With PBEsol, we obtain for a neutral Sr interstitial in Ba2SrHfTi2O9 (P3m1) (30-atom cell, from the pure elements) a defect formation enthalpy ΔH_f of 5.21 eV.
Calculations on the neutral B vacancy in MgBC (#187) (36-atom simulation cell) with PBEsol yield a mean outward NN displacement Δr around the defect of 0.192 Å and a largest host-atom relaxation distance of 0.281 Å.
Calculations on a Se dopant on a Sb site in ordered AlSb0.25As0.75 (#215) (sublattice concentration 1/4) with LDA (remark: doubtful: it includes the strain energy of another functional's geometry) yield a substitution energy of -0.45 eV.
Calculations on a (11-20)-oriented surface of LiCuClBr (#156) (3.9 Å thick film) with HSE06 yield a valence band maximum below the vacuum level of 6.27 eV.
With HSE06@PBE, we obtain for SiSe2 (C2/c) a theoretical largest gap near E_F of 2.380 eV and a theoretical E_gap (HOMO-LUMO) of 2.380 eV. Measurements on SiSe2 (phase not stated) find a band gap of 2.4 eV.
Calculations on the (100) surface of ZrPtSi2 (Pmn21) (8.1 Å film) with LDA yield a near-Fermi-level density of states (DOS, window half-width ≈ 0.2 eV) of 0.386 states/eV per atom.
Calculations on a (1 0 0)-oriented surface of NaAlSi (#129) (6.1 Å thick film) with LDA yield a γ_surf of 0.81 J m-2.
Calculations on a sheet of SnSiTe (#129) (2-layer-thick film) with PBE yield a near-Fermi-level density of states (DOS, window half-width ≈ 0.2 eV) of 0.462 states/eV per atom.
With PBEsol, we obtain for shandite-type Ni3Sn2S2 (R-3m) an average volume per atom of 15.8 Å^3/atom. Measurements on Ni3Sn2S2 (R-3m) find a volume of 16.19 Å³/atom (diffraction).
Calculations on the (100) surface of Ga5P2As3 (Imm2) (3.9 Å film) with PBE yield a valence band maximum below the vacuum level of 5.23 eV.
Calculations on a (0 0 1)-oriented surface of rock-salt PbSe (9.3 Å thick film) with PBE yield an electron affinity (EA) of 3.81 eV. As measured, PbSe (Fm-3m) has an electron affinity of 4.2 eV.
Calculations on MgCd4HgSe6 (#8) with AM05 yield an average volume per atom of 28.6 Å^3/atom.
Calculations on a (1 0 0)-oriented surface of IrCoGeSi (#4) (4.6 Å thick film) with r2SCAN yield an electron affinity (EA) of 4.82 eV.
Calculations on the neutral Al vacancy (site 1 of 5) in InAl5N6 (#8) (36-atom supercell, referenced to the pure elements) with PBEsol yield a defect formation enthalpy ΔH_f of 9.29 eV.
Calculations on a P dopant on an As site (5-fold site) in HfZrAs3Se (#35) (1 in every 12, with +3% equibiaxial strain parallel to (110) in the ordered crystal's frame) with PBE yield a near-Fermi-level density of states (DOS, window half-width ≈ 0.4 eV) of 0.222 states/eV per atom.
Calculations on a neutral Nb-on-Li antisite (site 1 of 2) in Li2TaNbO6 (R3) (40-atom cell, from the pure elements) with PBEsol (remark: doubtful: it includes the strain energy of another functional's geometry) yield a defect formation enthalpy ΔH_f of 2.23 eV.
Calculations on a (0 1 0)-oriented surface of Fe3CoPdNi (#38) (5.6 Å thick film) with PBE yield a work function Φ of 4.64 eV.
With PBEsol, we obtain for ordered MgSn0.25Si0.75N2 (#156) a Debye temperature (elastic) of 651.8 K.
With PBE, we obtain for a Ni dopant on a Co site in B2 CoFe (#221) (sublattice concentration 1/16) (remark: doubtful) a near-Fermi-level density of states (DOS, window half-width ≈ 0.4 eV) of 0.756 states/eV per atom and a spin polarization near the Fermi level of -59.73 %.
With PBEsol, we obtain for spinel Cd2SnO4 an average volume per atom of 13.9 Å^3/atom. Measurements on Cd2SnO4 (Pbam) find a volume of 12.51 Å³/atom (diffraction).
Calculations on a neutral Ti-on-Co antisite defect (site 2 of 2) in TiMoCo6 (#187) (24-atom simulation cell) with PBE (remark: doubtful) yield a total spin moment per cell of 2.348 Bohr magnetons.
With MACE-MPA-0 (machine-learned potential), we obtain for a S dopant on a P site (site 1 of 3) in ordered GaP0.75As0.25 (#160) (sublattice concentration 1/12) a substitution energy of -0.13 eV.
With PBEsol, we obtain for a (11-20) film of SrAl2Si2 (~8 Å thick, indexed on the ordered crystal's axes, outermost Sr replaced by Ca) a valence band maximum below the vacuum level of 4.03 eV.
With PBE, we obtain for ordered Hg0.5Zn0.5Se0.5Te0.5 (#160) an average volume per atom of 30.1 Å^3/atom.